First-principles data

We ran r2SCAN on N-site C (next to 6 Nb) in Nb<sub>3</sub>MoN<sub>4</sub> in P-6m2 (6.25% C) and found that its D(E) averaged from about 0.4 eV below to about 0.4 eV above E<sub>F</sub> is 0.319 states/eV per atom.

When neutral interstitial Y in YPdGa<sub>2</sub>Al<sub>4</sub> in P4/mmm (32-atom cell) is calculated with LDA, the D(E) averaged from about 0.4 eV below to about 0.4 eV above E<sub>F</sub> is 0.354 states/eV per atom.

When Ag<sub>2</sub>CuAu<sub>3</sub>I<sub>8</sub> in C2 is calculated with r2SCAN, the D(E) averaged from about 0.4 eV below to about 0.4 eV above E<sub>F</sub> is 0.691 states/eV per atom and the ΔE<sub>mix</sub> vs. I-4 AgCu<sub>2</sub>I<sub>4</sub> and I-4 AgAu<sub>2</sub>I<sub>4</sub> is -0.283 meV atom⁻¹.

When Pd-site Au in Zr<sub>3</sub>PtPd<sub>2</sub>Al<sub>3</sub> in P31m (1 in 6) is calculated with optB88-vdW, the D(E) averaged from about 0.4 eV below to about 0.4 eV above E<sub>F</sub> is 0.675 states/eV per atom.

When Bi-site Sn in Y<sub>4</sub>GeBiSe<sub>2</sub> in P2/m (1 in 4) is calculated with HSE06, the D(E) averaged from about 0.4 eV below to about 0.4 eV above E<sub>F</sub> is 0.209 states/eV per atom.

When FeMn<sub>3</sub>Co<sub>2</sub>Pt<sub>4</sub> in Amm2 is calculated with r2SCAN (remark: not the ground state), the D(E) averaged from about 0.4 eV below to about 0.4 eV above E<sub>F</sub> is 0.587 states/eV per atom, the degree of spin polarisation around E<sub>F</sub> is -34.38 %, the largest on-site spin moment is 4.113 μ_B and the ΔE<sub>mix</sub> vs. Amm2 FeCo<sub>5</sub>Pt<sub>4</sub> and Amm2 FeMn<sub>5</sub>Pt<sub>4</sub> is -71.12 meV atom⁻¹.

When a neutral Ba vacancy in Ba2Ag3In4Ga in P-4m2 (30-atom cell) is calculated with HSE06, the D(E) averaged from about 0.4 eV below to about 0.4 eV above E<sub>F</sub> is 0.460 states/eV per atom.

We ran HSE06 on Ca2InBi5 in I4/mmm and found that its D(E) averaged from about 0.4 eV below to about 0.4 eV above E<sub>F</sub> is 0.431 states/eV per atom.

We ran HSE06 on a neutral Al vacancy (next to 6 Al, 3 W and 3 Zr) in Zr3W3Al2C4 in P3m1 (48-atom cell) and found that its D(E) averaged from about 0.4 eV below to about 0.4 eV above E<sub>F</sub> is 0.391 states/eV per atom.

We ran TM on O-site S (next to 1 Ir) in Ba<sub>2</sub>IrO<sub>4</sub> in I4/mmm (1 in 20) and found that its D(E) averaged from about 0.4 eV below to about 0.4 eV above E<sub>F</sub> is 0.500 states/eV per atom.

When a neutral Ti vacancy defect in ordered Zr<sub>0.5</sub>Ti<sub>1.5</sub>C in P-3m1 (36-atom cell) is calculated with rev-vdW-DF2, the D(E) averaged from about 0.4 eV below to about 0.4 eV above E<sub>F</sub> is 0.876 states/eV per atom.

We ran r2SCAN on TiMoNi<sub>2</sub>Al<sub>4</sub> in Pmm2 and found that its D(E) averaged from about 0.4 eV below to about 0.4 eV above E<sub>F</sub> is 0.618 states/eV per atom.

We ran vdW-DF-C09 on a neutral Mo vacancy (site 1 of 2) in NbWMo2C2 in P21 (24-atom cell) and found that its D(E) averaged from about 0.4 eV below to about 0.4 eV above E<sub>F</sub> is 0.491 states/eV per atom.

We ran HSE06 on a neutral Ru vacancy defect in RuRh<sub>3</sub>Al<sub>4</sub> in Pmmm (32-atom cell) and found that its D(E) averaged from about 0.4 eV below to about 0.4 eV above E<sub>F</sub> is 0.186 states/eV per atom.

We ran LDA on Al-site Si in Sc<sub>4</sub>AlN<sub>3</sub> in P6<sub>3</sub>/mmc (25% Si) and found that its D(E) averaged from about 0.4 eV below to about 0.4 eV above E<sub>F</sub> is 0.256 states/eV per atom.

When Ta-site La in 2H-TaS<sub>2</sub> (1 in 8) is calculated with rev-vdW-DF2 (remark: doubtful: the cells may differ in a second way, such as a distortion that only some of them made, so their differences needn't come from the stated change), the D(E) averaged from about 0.4 eV below to about 0.4 eV above E<sub>F</sub> is 0.546 states/eV per atom.

When a neutral Sr antisite on the Zr site in Sr<sub>2</sub>ZrAlO<sub>6</sub> in Fm-3m (40-atom cell) is calculated with PBEsol, the D(E) averaged from about 0.4 eV below to about 0.4 eV above E<sub>F</sub> is 0.670 states/eV per atom.

When Mg2Pd3Pb in C2/m is calculated with rev-vdW-DF2, the D(E) averaged from about 0.4 eV below to about 0.4 eV above E<sub>F</sub> is 0.381 states/eV per atom.

We ran r2SCAN on a neutral Ga vacancy defect (9-fold site) in SrRhGa<sub>6</sub> in P4/mmm (32-atom cell) and found that its D(E) averaged from about 0.4 eV below to about 0.4 eV above E<sub>F</sub> is 0.355 states/eV per atom.

We ran r2SCAN on a neutral Sb antisite on the Mn site in pyrochlore Mn<sub>2</sub>Sb<sub>2</sub>O<sub>7</sub> (44-atom cell) (remark: not the ground state) and found that its D(E) averaged from about 0.4 eV below to about 0.4 eV above E<sub>F</sub> is 0.050 states/eV per atom, its degree of spin polarisation around E<sub>F</sub> is -3.87 %, its net spin magnetisation per cell is 34.97 μ_B and its largest on-site spin moment is 4.608 μ_B.

When a neutral O interstitial defect in Ta<sub>5</sub>NbAs<sub>3</sub>P<sub>3</sub> in P3m1 (36-atom cell) is calculated with HSE12s, the D(E) averaged from about 0.4 eV below to about 0.4 eV above E<sub>F</sub> is 0.122 states/eV per atom.

Measurements on Fe2AlB2 (Cmmm) find an ordered moment of 1.19 μB (powder, for Fe, 2 K, saturation magnetization per Fe atom). When Fe<sub>2</sub>AlB<sub>2</sub> MAB phase is calculated with PBEsol, the D(E) averaged from about 0.4 eV below to about 0.4 eV above E<sub>F</sub> is 0.497 states/eV per atom, the degree of spin polarisation around E<sub>F</sub> is -5.64 % and the largest on-site spin moment is 1.187 μ_B.

We ran HISS on Ta<sub>5</sub>Nb<sub>2</sub>MoC<sub>8</sub> in C2/m and found that its D(E) averaged from about 0.4 eV below to about 0.4 eV above E<sub>F</sub> is 0.261 states/eV per atom.

We ran r2SCAN on Mg-site Pb in MgZnGaAl<sub>2</sub> in I4mm (1 in 5) and found that its D(E) averaged from about 0.4 eV below to about 0.4 eV above E<sub>F</sub> is 0.224 states/eV per atom.

When P substituting for C (next to 1 Si) in SnSi4C3Ge2 in P3m1 (1 in 9) is calculated with LDA, the D(E) averaged from about 0.4 eV below to about 0.4 eV above E<sub>F</sub> is 0.181 states/eV per atom.

When La<sub>2</sub>YP<sub>2</sub> in P4/mbm is calculated with vdW-DF-cx, the D(E) averaged from about 0.4 eV below to about 0.4 eV above E<sub>F</sub> is 0.796 states/eV per atom.

When Y<sub>6</sub>NiSi<sub>2</sub> in P-62m is calculated with HSE06, the D(E) averaged from about 0.4 eV below to about 0.4 eV above E<sub>F</sub> is 0.928 states/eV per atom.

When Pt-site Zn in filled skutterudite BaPt<sub>4</sub>Ge<sub>12</sub> (1 in 8) is calculated with rev-vdW-DF2, the D(E) averaged from about 0.4 eV below to about 0.4 eV above E<sub>F</sub> is 0.480 states/eV per atom.

When Mg<sub>5</sub>Au<sub>6</sub>Ga in C2/m is calculated with HSE06 (remark: doubtful), the D(E) averaged from about 0.4 eV below to about 0.4 eV above E<sub>F</sub> is 0.266 states/eV per atom.

We ran r2SCAN on Sr substituting for Ca in CaIrAl4Si2 in P4/mmm (1 in 4) and found that its D(E) averaged from about 0.4 eV below to about 0.4 eV above E<sub>F</sub> is 0.206 states/eV per atom.

We ran PBEsol on vanadium-site Na (7-fold site) in V<sub>5</sub>S<sub>4</sub> in I4/m (1 in 15) (remark: doubtful: the average over energy may be far from the value at the Fermi level itself, and can even change the other way) and found that its D(E) averaged from about 0.4 eV below to about 0.4 eV above E<sub>F</sub> is 0.598 states/eV per atom.

We ran LDA on Ir-site Pb in NbIr<sub>3</sub> in Pm-3m (1 in 24) and found that its D(E) averaged from about 0.4 eV below to about 0.4 eV above E<sub>F</sub> is 0.448 states/eV per atom.